First-principles data

Compound  Space group  Case  lab value  Method  Result
In2AlN3  P-3m1  -  -  MACE-MPA-0 (machine-learned potential)  volume per atom 11 Å3/atom
rutile GeO2  P42/mnm  -2.4% biaxial strain in the (001) plane  unstrained GeO2 (rutile, P42/mnm): band gap = 4.68 eV (10 K, optical absorption)  DFT-HSE06  computed electronic band gap 3.9 eV
rock salt TiN  -  at 1.5 GPa  TiN (Fm-3m) at ambient pressure: volume = 9.49 Å³/atom (diffraction)  GFN1-xTB (tight binding)  volume per atom 9 Å3/atom
SnPdMgLi  F-43m  -  -  DFT-r2SCAN  DOS near E_F (about ±0.2 eV) 0.254 states/eV per atom; mean Fermi speed 10.28 10⁵ m/s
Pd2Be  I4/mmm  -  -  PET-OMAD-S (machine-learned potential)  Hill shear modulus 71.11 GPa; Hill-averaged Young's modulus 188.9 GPa; elastic constant C11 322.0 GPa; elastic constant C12 102.4 GPa; elastic constant C13 135.4 GPa; elastic constant C33 263.1 GPa
D03 Mg3La  -  -  -  DFT-r2SCAN  DOS near E_F (about ±0.2 eV) 0.461 states/eV per atom
K4HgP2  R-3m  -  -  DFT-PBEsol  computed electronic band gap 1.0 eV
hexagonal MoP  -  -  volume = 14.35 Å³/atom (diffraction)  DFT-r2SCAN  volume per atom 14 Å3/atom